| Formula | Symmetry | System | Theory | Remark | Result | experiment |
|---|---|---|---|---|---|---|
| Rb2LiAlCl6 | Fm-3m | - | r2SCAN+rVV10 | - | ρ 2.97 g/cm^3; formation energy ΔEcp relative to the most competing phases 1 meV atom⁻¹; atomisation energy per atom 3.62 eV atom⁻¹ | - |
| ZnIn2TeS3 (001) surface | P2/m | - | HSE06, as a correction to r2SCAN+rVV10 | - | HSE06 ionization potential 6.17 eV | - |
| silver homoepitaxy on the (100) surface with −2% lattice strain, a growth temperature of 190 K and a growth rate of 0.001 ML/s | - | - | VASP (PBE) | - | step-descent barrier 0.560 eV; log10 island density (cm^-2) 12.85; share of the seed surface remaining bare after 1 ML of growth 30.5 %; fraction of atoms intermixed into the seed by exchange 0.0 % | - |
| 10% ZnTe-alloyed MgTe (dopant: N at 10^15.6/cm³, T_growth: 600 °C, anion share: 0.7, hydrogen pressure during growth: 10^0 bar) | - | - | VASP (PBEsol) | - | log₁₀ of the free-hole density nh in cm⁻³ 15.23; log10 of the compensating charge density in e/cm³ 12.93; chemical potential excess over saturation -0.102 eV | - |
| Tl2Cu9Se6 | P2_1/m | - | DFT (r2SCAN) | - | ρ 7.16 g/cm^3; formation energy ΔEcp relative to the most competing phases 13 meV atom⁻¹; atomisation energy per atom 3.43 eV atom⁻¹; total DOS at the Fermi energy 0.35 per eV per atom | - |
| CaZn2As2 | P-3m1 | - | DFT (r2SCAN) | - | ρ 5.12 g/cm^3; formation energy ΔEcp relative to the most competing phases -95 meV atom⁻¹; atomisation energy per atom 2.96 eV atom⁻¹ | density = 5.06 g/cm³ (CaAl2Si2 type, X-ray density, X-ray diffraction) |
| GdHCl | R-3m | - | r2SCAN+rVV10 | - | E_exfol 13.7 meV Å⁻² | - |
| digallium trisulfide (Ga2S3) | Cmc2_1 | - | r2SCAN+rVV10 | - | net magnetization 0.00 μB per atom | - |
| Ir2BeSi | Fm-3m | interstitial hydrogen (H_{i}) | DFT (r2SCAN) | - | interstitial hydrogen binding energy -2.03 eV; V(host + one H atom) − V(host) 5.0 Å3; change in the cell's net magnetic moment due to a single hydrogen interstitial 0.00 μ_B | - |
| ZnInAlSe4 (001) surface | I-4 | - | r2SCAN+rVV10 | - | semilocal IP 5.92 eV; depth of the conduction band minimum below the vacuum level in semilocal DFT 4.05 eV | - |
| silver tantalate (AgTaO3) | R-3c | - | DFT (r2SCAN) | - | ρ 9.23 g/cm^3; formation energy ΔEcp relative to the most competing phases -1 meV atom⁻¹; atomisation energy per atom 6.10 eV atom⁻¹ | AgTaO3 (perovskite type): density = 9.244 g/cm³ (X-ray cell volume) |
| lutetium sesquitelluride (Lu2Te3) | Fddd | interstitial hydrogen (H_{i}) | r2SCAN+rVV10, against HSE06's band edges | - | donor transition level below the conduction band minimum 0.64 eV; acceptor level of interstitial hydrogen above the valence-band maximum 0.47 eV; depth ΔE of the deepest defect level from the closer of Ec and Ev 0.47 eV | - |
| WTc2As | Fm-3m | (110) surface | r2SCAN+rVV10 | - | E_surf 1.98 J/m^2 | - |
| KSi3P3 | Pmn2_1 | - | r2SCAN+rVV10 | - | formation energy per atom -0.35 eV atom⁻¹ | - |
| tungstia (WO3) | P6mm | - | DFT (r2SCAN) | - | ρ 6.34 g/cm^3; formation energy ΔEcp relative to the most competing phases 19 meV atom⁻¹; atomisation energy per atom 6.42 eV atom⁻¹ | WO3 (P21/c): density = 7.16 g/cm³ (crystalline, approximate), cohesive energy = 2439.8 kJ/mol (enthalpy of atomisation at 298.15 K) |
| cation-first AlIn3PAs3/AlGaAsSb interface with AlGaAsSb under +0.95% strain | - | - | Our DFT code (PBE) | positive if it keeps its carrier in the second material | valence band offset (VBO) 0.434 eV; conduction band discontinuity -0.209 eV | - |
| cubic-phase GaN containing 10^15 magnesium atoms/cm³ and 10^19 indium atoms/cm³, grown in 10^0 bar of hydrogen at 860 °C (anion share 1) and subsequently heat-treated at 850 °C | - | - | VASP (PBEsol with hybrid band edges) | hydrogen from H2 or its compound with the anion, whichever gives it the lower chemical potential | acceptor ionization energy 0.127 eV | - |
| PaB2P2N7 | Pmn2_1 | - | DFT (r2SCAN) | - | net magnetization 0.00 μB per atom | - |
| LaRh (311) surface | Fm-3m | - | DFT (PBE) | perhaps lowered by a distortion | E_surf 0.68 J/m^2 | - |
| alpha-CeIr2Si2 | - | - | DFT (r2SCAN) | - | formation energy per atom -1.13 eV atom⁻¹ | - |
| KAu3Sn3 | Pmmn | (101) surface | DFT (r2SCAN) | - | work function φ 3.48 eV | - |
| Ca2SmMg4Ge4 | Immm | - | DFT (r2SCAN) | 4f levels left out | calculated energy band gap 0.00 eV | - |
| Cu: the Cu(111) surface with 1 Cl, 2 Cu and 1 S added, structure de6ef3 | - | - | Our DFT code (PBEsol) | - | E − E_start -0.75 eV | - |
| BaIrP (210) surface | P2_13 | - | r2SCAN+rVV10 | - | E_surf 1.17 J/m^2 | - |
| K2Ag2GeS4 | Fddd | - | DFT (r2SCAN) | - | net magnetization 0.00 μB per atom | - |
| NaVN2 | P4/nmm | - | DFT (r2SCAN) | - | weighted surface energy γ̄ (Wulff shape) 0.70 J/m^2; fractional area of the dominant set of symmetry-equivalent faces on the Wulff polyhedron 50 %; flatness of the equilibrium crystal habit 2.6; elongation of the Wulff shape 1; sphericity of the Wulff shape 0.79; nanoparticle formation energy (size 5 nm) -0.821 eV atom⁻¹ | - |
| magnesium-doped InP containing 15 mol% AlP, with a dopant concentration of 10^18.3 cm⁻³, after growth in 10^−1 bar of hydrogen at 720 °C and anion share 0.75 followed by annealing at 550 °C | - | - | HSE (33% exact exchange) defect energies in mass action | - | log₁₀ of the free-hole density nh in cm⁻³ 17.40 | - |
| hexagonal nickel monoselenide (10-11) surface | P6_3/mmc | - | DFT (r2SCAN) | may be polar | E_surf 0.77 J/m^2 | - |
| Ba3Pt2 | P-3m1 | - | r2SCAN+rVV10 | - | cell volume per atom 39.5 Å^3/atom | - |
| A15 V3Si | Pm-3n | - | DFT (r2SCAN) | - | cell volume per atom 12.8 Å^3/atom | volume = 13.03 Å³/atom (diffraction) |
| NaTa3N4 (01-12) surface | P-3m1 | - | DFT (PBE) | - | work function φ 3.76 eV | - |
| Ir3Te6Se2 | R-3 | - | DFT (r2SCAN) | - | largest local moment 0.12 μ_B; saturation magnetic polarisation Js 0.02 T; modulus of the electron spin polarization P(EF) 46 % | - |